First-principles data

Task: estimate the r²SCAN result for BiTaO4 (Pbcn, no. 60).
Answer: volume 14.2 Å³ per atom
Experimentally, BiTaO4 (Pnna) has a volume of 13.72 Å³/atom (diffraction).

Q: What does r²SCAN give for CsCl-type HfRu (remark: without LO-TO splitting)?
A: The top optical phonon is 170 cm⁻¹.

Q: What does LDA give for MgZnSe2 (P63mc) (+3.6% biaxial strain in the (0001) plane, other dimensions held) (remark: doubtful)?
A: The energy relative to the unstrained cell is 23.33 meV/atom.

Q: What does vdW-DF-C09 give for PbCdSSe (R3m, no. 160) ((0001) biaxial strain, ε∥ = +3%, ε⊥ = 0) (remark: doubtful)?
A: The mean electron mass is 0.22 electron masses.

Task: estimate the HSE06@PBE result for tetragonal NaAlH4 (under biaxial strain of -1.5% in the (001) plane).
Answer: theoretical smallest direct gap 5.913 eV

Q: What does LDA (VWN) give for LiIr (P-6m2, no. 187)?
A: The density of states within about 0.2 eV of the Fermi level is 0.629 states/eV per atom.

Task: estimate the GGA-PBEsol result for Ba2CdHgSe4 (Pmn2_1, no. 31).
Answer: mean electron mass 0.19 electron masses

Q: What does AM05 give for Li2SnWO6 (P4/m)?
A: The theoretical smallest direct gap is 2.505 eV.

Task: estimate the GGA-PBEsol result for WCo6 (I4/mmm, no. 139).
Answer: volume 11.1 Å³ per atom

Q: What does rev-vdW-DF2 give for AlBN2 (Cm, no. 8)?
A: The volume is 10.1 Å³ per atom.

Q: What does GGA-PBE give for Ga3AlP4 (P-4m2, no. 115)?
A: The shear modulus (Hill average) is 50.27 GPa, the Young's modulus (Hill average) is 124.2 GPa, the elastic constant C11 is 154.4 GPa, the elastic constant C12 is 26.14 GPa and the elastic constant C13 is 54.77 GPa.

Q: What does AM05 give for BaSrTi2O6 (P4/mmm)?
A: The theoretical smallest direct gap is 2.021 eV.
Experimentally, BaSrTi2O6 (alloy, Pm-3m) has a smallest direct gap of 3.96 eV (film, optical transmittance).